Computed values

1. Sc12MnCoTe4 (space group P-62m, hexagonal), (0001) biaxial strain, ε = +2.25%: PBEsol lattice parameter a 7.795 Å, lattice parameter c 7.364 Å, calculated density 4.986 g cm⁻³, mean nearest-neighbour distance 2.823 Å, minimum first-shell distance around Co 2.578 Å, longest center-to-vertex distance in the Co coordination polyhedron 2.578 Å
2. HfZrTi2N4 (space group F222, orthorhombic): r²SCAN lattice parameter a 6.251 Å, unit-cell parameter b 6.260 Å, lattice parameter c 8.805 Å, calculated density 8.126 g cm⁻³, mean nearest-neighbour distance 2.183 Å
3. K2NiVF7 (space group Imma, orthorhombic): PBE+U lattice parameter a 7.640 Å, unit-cell parameter b 10.72 Å, lattice parameter c 8.084 Å
4. GaAl3Sb4 (space group R3m), +0.75% biaxial strain in the (0001) plane: PBE lattice parameter a 4.438 Å, lattice parameter c 42.97 Å, calculated density 4.334 g cm⁻³, mean nearest-neighbour distance 2.699 Å, minimum first-shell distance around Ga 2.694 Å, longest center-to-vertex distance in the Ga coordination polyhedron 2.710 Å
5. WMo3Te8 (space group Imm2, orthorhombic), (010) biaxial strain, ε = -0.5%: rev-vdW-DF2 lattice parameter a 3.517 Å, unit-cell parameter b 28.20 Å, lattice parameter c 6.093 Å, calculated density 8.200 g cm⁻³, mean nearest-neighbour distance 2.729 Å, minimum first-shell distance around Te 2.728 Å
6. Ag5FeF8 (space group R-3m, rhombohedral): PBE+U lattice parameter a 6.727 Å, lattice parameter c 18.54 Å
7. Ni4In3Al3 (space group P2/m, monoclinic), uniaxially strained by -2.4% along [100]: PBE lattice parameter a 5.047 Å, unit-cell parameter b 4.225 Å, lattice parameter c 7.450 Å, calculated density 6.901 g cm⁻³, mean nearest-neighbour distance 2.470 Å, minimum first-shell distance around Ni 2.411 Å
8. Mg2ZnO3 (space group Immm, orthorhombic), (010) biaxial strain, ε = +1%: PBE lattice parameter a 3.059 Å, unit-cell parameter b 4.239 Å, lattice parameter c 9.164 Å, calculated density 4.527 g cm⁻³, mean nearest-neighbour distance 2.120 Å, minimum first-shell distance around O 2.120 Å
9. WMoN2 (space group P3m1, trigonal): PBE lattice parameter a 2.939 Å, lattice parameter c 6.356 Å, calculated density 10.75 g cm⁻³, mean nearest-neighbour distance 1.994 Å, minimum first-shell distance around W 1.986 Å, longest center-to-vertex distance in the W coordination polyhedron 2.079 Å
10. Na (space group Im-3m, cubic), at 6 gigapascals: PBE lattice parameter a 3.711 Å, calculated density 1.494 g cm⁻³, mean nearest-neighbour distance 3.213 Å, minimum first-shell distance around Na 3.213 Å, longest center-to-vertex distance in the Na coordination polyhedron 3.213 Å, relative volume variation -31.61 % [expt.: Na (bcc, Im-3m) at ambient pressure: a = 4.291 Å (293 K); Na (β, bcc, Im-3m) at ambient pressure: density = 0.97 g/cm³ (293 K)]
11. TaWCo3Cu (space group R3m): LDA lattice parameter a 4.687 Å, lattice parameter c 11.23 Å, calculated density 14.11 g cm⁻³, mean nearest-neighbour distance 2.431 Å
12. ReMoS2Te2 (space group P3m1), -1% biaxial strain in the (0001) plane: PBE+D3(BJ) lattice parameter a 3.245 Å, lattice parameter c 12.91 Å, calculated density 8.487 g cm⁻³, mean nearest-neighbour distance 2.499 Å, minimum first-shell distance around Mo 2.400 Å, longest center-to-vertex distance in the Mo coordination polyhedron 2.703 Å
13. Fe4Ni (space group Fmmm, orthorhombic): PBEsol lattice parameter a 2.836 Å, unit-cell parameter b 3.904 Å, lattice parameter c 19.57 Å, calculated density 8.647 g cm⁻³, mean nearest-neighbour distance 2.409 Å, minimum first-shell distance around Ni 2.407 Å
14. NaFe2O3 (space group P-3m1, trigonal): PBE (remark: not the ground state) lattice parameter a 3.069 Å, lattice parameter c 7.889 Å, calculated density 4.714 g cm⁻³, mean nearest-neighbour distance 2.136 Å, minimum first-shell distance around Na 2.401 Å, longest center-to-vertex distance in the Na coordination polyhedron 2.401 Å [expt.: a = 3.047, c = 7.778 Å (diffraction)]
15. Sr2BiNbO6 (space group P4/mmm, tetragonal): PBE lattice parameter a 4.279 Å, lattice parameter c 8.506 Å, calculated density 6.111 g cm⁻³, mean nearest-neighbour distance 2.244 Å, minimum first-shell distance around Sr 2.997 Å, longest center-to-vertex distance in the Sr coordination polyhedron 3.036 Å
16. AuSbS2 (space group C2/m, monoclinic), at 0.5 gigapascals: PBE lattice parameter a 6.984 Å, unit-cell parameter b 3.873 Å, lattice parameter c 7.367 Å, calculated density 7.291 g cm⁻³, mean nearest-neighbour distance 2.638 Å, minimum first-shell distance around Au 2.587 Å
17. MoReS4 (space group P-6m2, hexagonal): rev-vdW-DF2 lattice parameter a 3.175 Å, lattice parameter c 12.14 Å, calculated density 6.426 g cm⁻³, mean nearest-neighbour distance 2.408 Å
18. Mg2AsF (space group R-3m, rhombohedral), at 10 gigapascals: PBEsol (remark: doubtful) lattice parameter a 4.693 Å
19. Li2GeMn3O8 (space group Cmc21, orthorhombic): PBE+U lattice parameter a 5.728 Å, unit-cell parameter b 10.51 Å, lattice parameter c 9.411 Å
20. MgZn4Te5 (space group R3m): PBE lattice parameter a 4.411 Å, lattice parameter c 54.24 Å, calculated density 5.034 g cm⁻³, mean nearest-neighbour distance 2.687 Å
21. orthorhombic SiS2 (space group Ibam, orthorhombic), (001) biaxial strain, ε = +1.6%: PBE+D3(BJ) lattice parameter a 5.493 Å, unit-cell parameter b 9.717 Å, lattice parameter c 5.526 Å, calculated density 2.076 g cm⁻³, mean nearest-neighbour distance 2.143 Å, minimum first-shell distance around Si 2.143 Å [expt.: SiS2 (Ibam): a = 5.564 Å (structure determination, on the paper's own axes); unstrained SiS2 (orthorhombic, Ibam): density = 2.02 g/cm³]
22. WSSe (space group R3m, rhombohedral): r²SCAN+D3(BJ) lattice parameter a 3.235 Å, lattice parameter c 19.08 Å, calculated density 8.495 g cm⁻³, mean nearest-neighbour distance 2.450 Å
23. Na2AgI3 (space group P-3m1, trigonal), (0001) biaxial strain, ε = +1.6%: PBEsol lattice parameter a 4.493 Å, lattice parameter c 10.66 Å, calculated density 4.763 g cm⁻³, mean nearest-neighbour distance 3.115 Å, minimum first-shell distance around I 3.040 Å, longest center-to-vertex distance in the I coordination polyhedron 3.208 Å
24. Sr2ScNbO6 (space group Amm2), +3% biaxial strain in the (010) plane: PBEsol lattice parameter a 8.306 Å, unit-cell parameter b 5.616 Å, lattice parameter c 5.920 Å, calculated density 4.920 g cm⁻³, mean nearest-neighbour distance 2.095 Å, minimum first-shell distance around O 1.894 Å